Computed values

Crystal	Space group	Method	Atomic volume [Å³ per atom]	observed
RbSr4(BO3)3	Ama2	DFT-r2SCAN	13.6	-
Ba₂CuAu₄Ge₃	P4̄m2, tetragonal	DFT-r2SCAN	22.3	-
Na₂AcPuO₆	P2₁/c, monoclinic	r2SCAN+U	14.9	-
Y3BiSb2	P-3m1	r2SCAN+rVV10	30.1	-
Hf₄NiRh	I422, tetragonal	DFT-r2SCAN	18.5	-
C₁₈H₁₅ClO₄	P2₁, monoclinic	r2SCAN+rVV10	10.2	-
C₁₄H₁₅FO₃S	P1̄, triclinic	r2SCAN+rVV10	9.6	-
Na₂Rh₂US₆	C2/m, monoclinic	DFT-r2SCAN	20.5	-
Ca₂TiIr₄Si₃	P4̄m2, tetragonal	DFT-r2SCAN	17.2	-
Ra₂NH	P3̄m1, trigonal	r2SCAN+rVV10	24.7	-
FrYbCdTe3	Cmcm	r2SCAN+rVV10	37.4	-
Nb₉W	P2₁/m, monoclinic	DFT-r2SCAN	17.8	-
InPu₂F₈	Cm, monoclinic	r2SCAN+U	15.8	-
RbBiSiS4	P21/c	r2SCAN+rVV10	26.2	volume = 26.63 Å³/atom (153 K, diffraction)
Mg2PtGaO6	R3	DFT-r2SCAN	10.2	-
ScZn₁₂	I4/mmm, tetragonal	DFT-r2SCAN	14.7	volume = 15.36 Å³/atom (diffraction)
KRhPu₂S₄	Cmcm, orthorhombic	DFT-r2SCAN	23.5	-
TaCoRuAl	F4̄3m, cubic	DFT-r2SCAN	13.9	-
La2Mg2In3	Cmcm	DFT-r2SCAN	28.1	-
Ti₂FeIr₂AgAl₂	P4̄m2, tetragonal	DFT-r2SCAN	14.3	-
Mo₂O₃(PO₄)₂	P2₁/m, monoclinic	DFT-r2SCAN	13.9	Mo2O3(PO4)2 (Pnma): volume = 13.79 Å³/atom (diffraction)
TiRuIrPt	Pmmm, orthorhombic	DFT-r2SCAN	14.4	-
copper(I) hexafluoroantimonate (CuSbF₆)	R3̄, rhombohedral	DFT-r2SCAN	14.9	-
LaPdBi₂	I4/mmm, tetragonal	r2SCAN+rVV10	27.0	-